Computed values

Cu2SiSe3 (#36)
functional: HSE06
calculated energy band gap: 1.79 eV

CuAsSeTe (#166)
functional: B3LYP
calculated energy band gap: 1.04 eV

Pd10SeS7 (#1)
functional: HSEsol
calculated energy band gap: 0.00 eV

CaLaRu4Ge4 (#123), lattice fixed to that of CaLaCo4Ge4
functional: HSE06
calculated energy band gap: 0.00 eV

indium beta-alumina (InAl11O17), +2% (10-10) biaxial strain, out-of-plane dimension fixed
functional: DD-PBE0
calculated energy band gap: 6.03 eV

MoHf2Se3Te3 (#156), lattice fixed to that of MoW2Se3Te3
functional: HSE06
calculated energy band gap: 0.00 eV

CsPO2 (#152)
functional: revM06
calculated energy band gap: 6.21 eV

NbPt2Ni (#139)
functional: HSE06
calculated energy band gap: 0.00 eV

V4Al23 (#194)
functional: HSE12s
calculated energy band gap: 0.00 eV

SiPd2 (#139)
functional: WC
calculated energy band gap: 0.00 eV
measured: SiPd2 (P-62m): band gap 0 eV (a metal, no gap)

Y2MnAl4Ge2 (#139)
functional: optPBE-vdW
calculated energy band gap: 0.00 eV

CrGaSe3 (P21/m), spins alternating (010) planes
functional: CAM-B3LYP
calculated energy band gap: 4.32 eV

Cu3InS6 (#65)
functional: MS-B86bl
calculated energy band gap: 0.00 eV

Mn4CoPtNi4 (P4/m), +3% biaxial strain in the (001) plane, other dimensions held
functional: PBEsol+DMFT
remark: not the ground state
calculated energy band gap: 0.00 eV

V6Pb2O (#164)
functional: PBEsol+DMFT
calculated energy band gap: 0.00 eV

calcium peroxide (CaO2) (#205)
functional: HSE12s
calculated energy band gap: 6.24 eV

K4Ta3NbO12 (Im-3m), +1% biaxial strain in the (111) plane
functional: LDA
calculated energy band gap: 1.79 eV

Pb4SnSe3Te2 (#160)
functional: HSE06
calculated energy band gap: 0.69 eV

Ir2CdGa (Fm-3m)
functional: TM
calculated energy band gap: 0.00 eV

LiHg2TlTe4 (#1)
functional: LDA
remark: doubtful: the gap is so narrow that the bands may be crossed or inverted
calculated energy band gap: 0.03 eV

Ba4Pt2AuZn (#187), biaxially strained by +1.6% in the (11-20) plane
functional: r2SCAN
calculated energy band gap: 0.00 eV

Cu2HgZrS2Te2 (#5)
functional: HSE06
calculated energy band gap: 1.00 eV

Ti2Te (C2/m)
functional: r2SCAN
calculated energy band gap: 0.00 eV

Ni5SnS2 (#139)
functional: r2SCAN+rVV10
calculated energy band gap: 0.00 eV

La2MoO6 (I-42m), at 12 GPa
functional: PBEsol
calculated energy band gap: 3.42 eV
measured: La2MoO6 (I-42m) at ambient pressure: band gap 3.65 eV (powder, absorption edge from reflection spectrum)

Ge2MnTe4 (#166), biaxially strained by +0.5% in the (0001) plane
functional: rev-vdW-DF2
calculated energy band gap: 0.00 eV

Co2NiPd (#11)
functional: HSE12s
calculated energy band gap: 0.00 eV

TaCoSi (#216)
functional: LDA
calculated energy band gap: 1.24 eV

CaMnRuGe2 (I-4m2), spins parallel
functional: AM05
calculated energy band gap: 0.00 eV

ZrRh2Ga (#225)
functional: HSE06
calculated energy band gap: 0.00 eV

Na6CrFeSi2C2O14 (Pm), +2.25% shear strain between [010] and [100]
functional: MN12-SX
remark: not the ground state
calculated energy band gap: 4.22 eV

Ru3Te2 (#155)
functional: WC
calculated energy band gap: 0.00 eV